GGA-PBEsol gives SrSn2As2 (R-3m) a lattice constant a of 4.219 angstrom, a lattice constant c of 26.39 angstrom, a mass density of 5.814 g cm⁻³, an average nearest-neighbour interatomic distance of 2.853 angstrom, a d_min(Sn–first shell) of 2.787 angstrom and a first-shell Sn bond distance (max.) of 2.787 angstrom. In the lab, SrSn2As2 (R-3m) shows a = 4.204, c = 26.726 Å (diffraction).

r2SCAN+D3(BJ) gives NbWS4 (niobium tungsten sulfide) (Cm) (-3% uniaxial deformation along [010]) a lattice constant a of 12.27 angstrom, a length of lattice vector b of 3.157 angstrom, a lattice constant c of 5.692 angstrom, a mass density of 6.185 g cm⁻³, an average nearest-neighbour interatomic distance of 2.411 angstrom and a d_min(S–first shell) of 2.403 angstrom.

rev-vdW-DF2 gives Sn4Si4C5Ge3 (P3m1) a lattice constant a of 3.280 angstrom, a lattice constant c of 29.09 angstrom, a mass density of 5.300 g cm⁻³ and an average nearest-neighbour interatomic distance of 2.222 angstrom.

GGA-PBEsol gives ordered In0.5Al1.5O3 (R3) ((0001) biaxial strain, ε = -2%) a lattice constant a of 4.865 angstrom, a lattice constant c of 13.49 angstrom, a mass density of 5.254 g cm⁻³, an average nearest-neighbour interatomic distance of 1.878 angstrom, a d_min(In–first shell) of 2.046 angstrom and a first-shell In bond distance (max.) of 2.264 angstrom.

GGA-PBEsol predicts that monoclinic HfO2 (P21/c) (-0.75% biaxial strain in the (001) plane) has a lattice constant a of 5.039 angstrom, a length of lattice vector b of 5.118 angstrom, a lattice constant c of 5.279 angstrom, a mass density of 10.41 g cm⁻³, an average nearest-neighbour interatomic distance of 2.054 angstrom and a d_min(Hf–first shell) of 2.021 angstrom. In the lab, HfO2 (P21/c) shows a = 5.117, b = 5.175, c = 5.291 Å (on the paper's own axes). In the lab, unstrained HfO2 (monoclinic, baddeleyite type, P21/c) shows a density of 10.108 g/cm³ (298 K, X-ray density).

r²SCAN gives orthorhombic copper germanium selenide (Imm2) ((001) biaxial strain, ε = -0.5%) a lattice constant a of 3.966 angstrom, a length of lattice vector b of 11.67 angstrom, a lattice constant c of 5.574 angstrom, a mass density of 5.621 g cm⁻³, an average nearest-neighbour interatomic distance of 2.383 angstrom and a d_min(Ge–first shell) of 2.372 angstrom. Experimentally, Cu2GeSe3 (Imm2) has a = 5.589, c = 5.485 Å (298 K, on the paper's own axes). Experimentally, unstrained Cu2GeSe3 (Imm2) has a density of 5.57 g/cm³.

GGA-PBE predicts that NiGa2O4 (nickel gallate) (R3m) (+1.5% uniaxial deformation along [0001]) has a lattice constant a of 5.919 angstrom, a lattice constant c of 14.79 angstrom, a mass density of 5.821 g cm⁻³, an average nearest-neighbour interatomic distance of 1.962 angstrom, a d_min(Ni–first shell) of 1.953 angstrom and a first-shell Ni bond distance (max.) of 2.108 angstrom.

r²SCAN predicts that YSc2AlN4 (Cm) (+1.5% biaxial strain in the (100) plane) has a lattice constant a of 10.46 angstrom, a length of lattice vector b of 3.211 angstrom, a lattice constant c of 5.736 angstrom, a mass density of 4.564 g cm⁻³, an average nearest-neighbour interatomic distance of 2.148 angstrom and a d_min(Al–first shell) of 2.010 angstrom.

r2SCAN+D3(BJ) predicts that In2Ga2N3As (P3m1) (at a pressure of 4 GPa) has a lattice constant a of 3.185 angstrom, a lattice constant c of 13.94 angstrom, a mass density of 6.593 g cm⁻³, an average nearest-neighbour interatomic distance of 2.060 angstrom, a d_min(N–first shell) of 1.930 angstrom and a first-shell N bond distance (max.) of 2.153 angstrom.

GGA-PBE gives wurtzite gallium arsenide (P6_3mc) a lattice constant a of 4.067 angstrom, a lattice constant c of 6.699 angstrom, a mass density of 5.007 g cm⁻³, an average nearest-neighbour interatomic distance of 2.495 angstrom and a shortest interatomic distance involving Ga of 2.495 angstrom. When it is measured, a = 3.989, c = 6.564 Å (powder). When GaAs (F-43m) is measured, the density is 5.3 g/cm³ (298 K).

GGA-PBEsol predicts that Fe7Co intermetallic (P2/m) (-2% uniaxial deformation along [010]) has a lattice constant a of 2.431 angstrom, a length of lattice vector b of 3.870 angstrom, a lattice constant c of 9.237 angstrom, a mass density of 8.623 g cm⁻³, an average nearest-neighbour interatomic distance of 2.394 angstrom and a d_min(Co–first shell) of 2.394 angstrom.

GGA-PBEsol gives ZrSn3S8 (zirconium tin sulfide) (R-3m) a lattice constant a of 7.327 angstrom, a lattice constant c of 17.90 angstrom, a mass density of 4.213 g cm⁻³ and an average nearest-neighbour interatomic distance of 2.571 angstrom.